Simulation summary

When TlGaCl6 (space group C2) is calculated with r2SCAN+D3(BJ), the 50th-percentile optical transition energy is 8.471 eV.
We ran HSE12s+SOC on Ni4Al5 (space group P-1) and found that its calculated band gap E_g is 0.00 eV.
We ran vdW-DF3-opt1 on Ga5Al3TeSe7 (space group P3m1) and found that its calculated minimum vertical band gap is 0.392 eV.
When Ga3Al2P2Sb3 (space group I-4m2) is calculated with HSE06 hybrid DFT, the calculated minimum vertical band gap is 0.963 eV.
When In4Pb (space group P-3m1) is calculated with r2SCAN meta-GGA, the mean atomic volume is 27.5 Å³ per atom.
When CsKInBi (space group R3m) is calculated with HLE17, the calculated minimum vertical band gap is 0.978 eV.
When MgSnCl6 (space group R-3) is calculated with PBEsol+D3, the hole effective mass (harmonic mean over directions) is 0.890 m_e, the shear modulus (VRH average) is 22.19 GPa, the VRH-averaged elastic modulus E is 55.68 GPa, the elastic modulus C11 is 63.32 GPa and the elastic modulus C12 is 20.53 GPa.
We ran rev-vdW-DF2 on FePt4Zn (space group P4/mmm) and found that its net magnetic moment μ is 0.59 Bohr magnetons per atom.
When Pd5AuAgIn5 (space group Cm) (-1% (100) biaxial strain) is calculated with r2SCAN meta-GGA, the DOS near E_F (about ±0.4 eV) is 0.358 states/eV per atom, the E_strain is 2.335 meV per atom and the half-trace of the in-plane stress tensor (compression negative) is -1.931 GPa.
We ran PET-OMat-S (machine-learned potential) on Hf2Ni2SiGe3 (space group Amm2) and found that its minimum optical phonon frequency ω_min at the Γ point (imaginary modes negative) is 55.40 1/cm.
When Ba2Bi2O5 (space group Ima2) (-4.5% biaxial strain in the (001) plane, other dimensions held) is calculated with DFT-LDA, the calculated band gap E_g is 1.25 eV.
When Ba2NCl (space group R-3m) is calculated with GGA-PBEsol, the minimum optical phonon frequency ω_min at the Γ point (imaginary modes negative) is 66.45 1/cm.
When MgPb3Sn2S6 (space group P3m1) (-1.5% biaxial strain in the (0001) plane) is calculated with GGA-PBEsol, the mean atomic volume is 23.3 Å³ per atom.
We ran GGA-PBEsol on ZrSnSi2O8 (space group I-4) (+1.5% (001) biaxial strain) and found that its electron effective mass m* is 0.46 m_e.
We ran GGA-PBEsol on Fe5Al3 (space group Im-3m) ((001) in-plane biaxial strain of +2%, no out-of-plane cell relaxation) and found that its average nearest-neighbor distance ⟨d_NN⟩ is 2.471 Å, its shortest bond length from Al to its first coordination sphere is 2.471 Å and its longest Al bond length in the first coordination shell is 2.471 Å.
When NdNi4Cu (space group Cmmm) (+1.5% (001) biaxial strain) is calculated with GGA-PBEsol, the largest single-site spin moment (m_max) is 2.946 μ_B and the half-trace of the in-plane stress tensor (compression negative) is 3.895 GPa.
When Si2GeSn (space group Pmm2) (+4.5% biaxial strain in the (001) plane, other dimensions held) is calculated with PET-OMAD-S (machine-learned potential), the minimum optical phonon frequency ω_min at the Γ point (imaginary modes negative) is 82.22 1/cm.
As measured, CuNbO3 (C2/m) has a smallest direct gap of 2.09 eV (powder, diffuse reflectance). We ran HSE12s on CuNbO3 (space group P21/c) and found that its calculated minimum vertical band gap is 2.162 eV and its 50th-percentile optical transition energy is 6.317 eV.
We ran r2SCAN meta-GGA on MgSc2ZrO6 (space group R3) and found that its shear modulus (VRH average) is 82.90 GPa, its VRH-averaged elastic modulus E is 214.5 GPa, its elastic modulus C11 is 310.0 GPa, its elastic modulus C12 is 145.9 GPa and its elastic modulus C13 is 103.8 GPa.
We ran DFT-LDA on K2NbCl2Br4 (space group C2/m) (remark: doubtful: it includes the strain energy of another functional's geometry) and found that its E_form is -1.64 eV/atom.
When RhCd3Cu4 (space group I4/mmm) is calculated with PBEsol+DMFT, the calculated band gap E_g is 0.00 eV.
We ran r2SCAN meta-GGA on Hg4SSe3 (space group Pmm2) and found that its calculated band gap E_g is 0.00 eV.
We ran r2SCAN meta-GGA on Pt3Pd2In (space group Fddd) (under 7.5 GPa pressure) and found that its mean atomic volume is 15.3 Å³ per atom.
We ran r2SCAN+D3(BJ) on C6H14N4O6 (space group P21/c) (+4.5% (100) biaxial strain) (remark: doubtful) and found that its hole effective mass (harmonic mean over directions) is 5.362 m_e.